Calculated properties

LDA run on MgAg4Zn2Ga (#123), on the lattice of MgPd4Zn2Ga finished: electronic DOS in a window of about ±0.2 eV centered on the Fermi energy = 0.233 states/eV per atom
PBEsol run on Mg4Cd2TeSe5 (#1) finished: static dielectric constant κ = 8.5
r2SCAN run on NaIrS2 (P-3m1) finished: theoretical electronic band gap = 1.41 eV
HSE06 run on InPbSb (P63mc) finished: Hill-averaged shear modulus GH = 15.25 GPa, polycrystalline Young's modulus (Hill) = 37.18 GPa, C11 = 45.06 GPa, C12 = 20.60 GPa, C13 = 13.65 GPa, C33 = 24.90 GPa
MACE-MPA-0 (machine-learned potential) run on MoCu2 (#15) finished: mean atomic volume = 13.3 Å3/atom
r2SCAN run on Mg2Y6Ga3Si (#107), -1.6% biaxial strain in the (001) plane finished: lowest optical phonon frequency at Γ (imaginary shown as negative) = 77.95 1/cm
HSE06+D3 run on SnCl3Br (#31), at 3 GPa finished: a-axis length = 7.254 Å, lattice constant b = 6.361 Å, unit cell dimension c = 5.992 Å, volumetric mass density = 3.663 g/cm3, mean nearest-neighbor separation = 2.309 Å, smallest first-neighbour distance of chlorine = 2.284 Å
r2SCAN run on Pd2In3 (P-3m1), +2.4% uniaxial strain along [0001], other dimensions held finished: theoretical electronic band gap = 0.00 eV
r2SCAN run on AcZn2PN4 (I-42m), +2.25% biaxial strain in the (100) plane finished: mean atomic volume = 12.8 Å3/atom
r²SCAN+SOC run on CaTlSbCl6 (#149) finished: electron effective mass m* = 1.20 m_0
r2SCAN run on LiTi2Ir3 (#123) finished: electronic DOS in a window of about ±0.2 eV centered on the Fermi energy = 0.322 states/eV per atom
HSE06 run on Cs2Cd2BrCl5 (Cm) finished: theoretical electronic band gap = 4.33 eV
PET-OMAD-S (machine-learned potential) run on In2B2NSb3 (P3m1) (remark: without LO-TO splitting) finished: highest Γ-point phonon frequency = 585 1/cm
SCAN run on Na2Rh (#225) finished: mean atomic volume = 27.5 Å3/atom
r2SCAN run on GaBNSb (#156), +3.6% biaxial strain in the (0001) plane, other dimensions held finished: electron-phonon resistivity at 300 K = 57.4 uOhm cm
r²SCAN+D3(BJ)-ATM run on GaNbO4 (#12), +1.5% biaxial strain in the (001) plane finished: mean atomic volume = 12.6 Å3/atom [expt.: unstrained GaNbO4 (C2): volume = 12.59 Å³/atom (diffraction)]
PET-MAD-S 1.6 (machine-learned potential) run on RhGaS (#31) finished: lowest optical phonon frequency at Γ (imaginary shown as negative) = 89.39 1/cm
HSE03 run on Li5Pd (#189) finished: mean atomic volume = 16.2 Å3/atom
EAM (force field) run on Fe6Co2NiPd3 (C2/m) finished: compression modulus = 154 GPa
r²SCAN+SOC run on Ir2RhAg (#25) finished: theoretical electronic band gap = 0.00 eV
PET-OMat-S+D3(BJ) (machine-learned potential) run on H2AlBr5 (P1) finished: heat of formation = -0.90 eV per atom
r2SCAN run on Al5P2AsSb2 (#160) finished: a-axis length = 4.094 Å, unit cell dimension c = 50.37 Å, volumetric mass density = 3.511 g/cm3, mean nearest-neighbor separation = 2.464 Å
r2SCAN run on SnPtTe4 (#74) finished: electronic DOS in a window of about ±0.4 eV centered on the Fermi energy = 0.350 states/eV per atom, Hill-averaged shear modulus GH = 18.54 GPa, polycrystalline Young's modulus (Hill) = 46.19 GPa, Hill-averaged Poisson ratio = 0.246, longitudinal sound speed in the polycrystalline material = 2.772 km/s, transverse wave speed cT in a polycrystalline solid = 1.610 km/s
WC run on Ni2TaAl3 (#65), on the lattice of Ti2TaAl3 finished: electronic DOS in a window of about ±0.2 eV centered on the Fermi energy = 0.628 states/eV per atom
PBEsol run on TaRhNiLi (#119) finished: lowest optical phonon frequency at Γ (imaginary shown as negative) = 170.8 1/cm
HSE06 run on Cd2GaAl (#12) finished: mean atomic volume = 20.1 Å3/atom
r2SCAN run on K2CoO2F (#164) finished: theoretical lowest direct bandgap = 1.924 eV
HSE06 run on Mg2Sn2Se3Te (Cm) finished: theoretical electronic band gap = 0.74 eV
PBEsol run on Ru3Pt2Ni (P4/mmm), +0.75% biaxial strain in the (100) plane finished: lowest optical phonon frequency at Γ (imaginary shown as negative) = 86.54 1/cm
r²SCAN+SOC run on Cu2SnS3 (Imm2) finished: electronic DOS in a window of about ±0.2 eV centered on the Fermi energy = 0.044 states/eV per atom
rVV10 run on SnTe2 (#164) finished: electronic DOS in a window of about ±0.4 eV centered on the Fermi energy = 0.640 states/eV per atom, ω_max(Γ) of the simulation cell = 128.3 1/cm
BLYP run on Fe2Co3Pd (#99) (remark: doubtful: it includes the strain energy of another functional's geometry) finished: heat of formation = 0.05 eV per atom